Relaxed structures from a DFT study of InSb (F-43m) with Sn on 3.12% of the In sites (4.5×10²⁰ cm⁻³); periodic array of neutral dopants, at the undoped r2SCAN+rVV10 lattice

They can include metastable forms, forms that only their symmetry keeps from distorting, and reference structures, such as a clean host or a free molecule. Many lattices were held, and may come from another functional.

A doped cell (31 In, 32 Sb and 1 Sn atoms), relaxed in r2SCAN on the undoped crystal's lattice:
64
Lattice="13.0415 0 0 0 13.0415 0 0 0 13.0415" pbc="T T T"
In 9.771 3.269 0.019
In 6.522 6.518 -0.001
In 3.273 9.768 0.019
Sn 0 13.039 -0.001
Sb 1.649 1.647 1.647
Sb 8.144 1.629 1.631
Sb 4.892 4.887 1.63
Sb 11.411 4.896 1.63
Sb 1.633 8.14 1.631
Sb 8.152 8.149 1.63
Sb 4.9 11.409 1.63
Sb 11.394 11.39 1.646
In 9.771 0.016 3.271
In 6.519 3.262 3.263
In 13.023 3.271 3.271
In 3.266 6.516 3.262
In 9.779 6.523 3.262
In 0.021 9.767 3.27
In 6.525 9.776 3.263
In 3.273 13.021 3.27
Sb 4.892 1.63 4.889
Sb 11.41 1.63 4.896
Sb 1.634 4.889 4.889
Sb 8.153 4.889 4.888
Sb 4.892 8.149 4.89
Sb 11.411 8.149 4.889
Sb 1.633 11.408 4.897
Sb 8.153 11.407 4.89
In 6.523 -0.001 6.519
In 3.265 3.261 6.517
In 9.779 3.262 6.522
In 0.001 6.519 6.52
In 6.523 6.519 6.519
In 3.265 9.776 6.523
In 9.78 9.775 6.517
In 0.001 13.04 6.518
Sb 1.632 1.629 8.142
Sb 4.893 4.889 8.148
Sb 11.411 4.888 8.149
Sb 8.151 8.149 8.15
Sb 4.893 11.409 8.149
Sb 11.412 11.409 8.141
Sb 8.153 1.63 8.15
Sb 1.633 8.148 8.15
In 3.273 0.017 9.768
In 0.02 3.27 9.768
In 6.525 3.262 9.776
In 3.266 6.522 9.776
In 9.779 6.516 9.776
In 6.518 9.776 9.777
In 13.024 9.768 9.769
In 9.771 13.021 9.768
Sb 4.9 1.63 11.409
Sb 11.394 1.646 11.393
Sb 1.633 4.896 11.408
Sb 8.153 4.889 11.409
Sb 4.891 8.149 11.41
Sb 11.411 8.141 11.409
Sb 1.651 11.391 11.392
Sb 8.144 11.408 11.408
In 3.273 3.27 13.02
In 0.001 6.518 13.04
In 9.771 9.767 13.02
In 6.522 13.04 13.04
